Calculated properties

YScPdCu in F-43m, no. 216 | optB88-vdW | mean atomic volume 19.4 Å³ per atom
IrRu in R-3m, no. 166 | LDA | mean atomic volume 13.5 Å³ per atom
Sc<sub>3</sub>GeTe<sub>2</sub> in P-3m1, no. 164 | r2SCAN | mean atomic volume 24.1 Å³ per atom
CdBe2S2Se in Imm2 | vdW-DF3-opt2 | mean atomic volume 18.2 Å³ per atom
Sc<sub>2</sub>GaN<sub>3</sub> in P2<sub>1</sub>/m, no. 11 | PBEsol | mean atomic volume 10.6 Å³ per atom
full-Heusler HfNi<sub>2</sub>Sn in Fm-3m, no. 225 | PET-OMat-S (machine-learned potential) | mean atomic volume 15.4 Å³ per atom; vs experimental value: volume 15.19 Å³/atom (diffraction)
LaCuTe in P-6m2, no. 187 | HSE12 | mean atomic volume 24.5 Å³ per atom
Co<sub>2</sub>SiGe<sub>2</sub> in P-3m1, no. 164 | HISS | mean atomic volume 12.3 Å³ per atom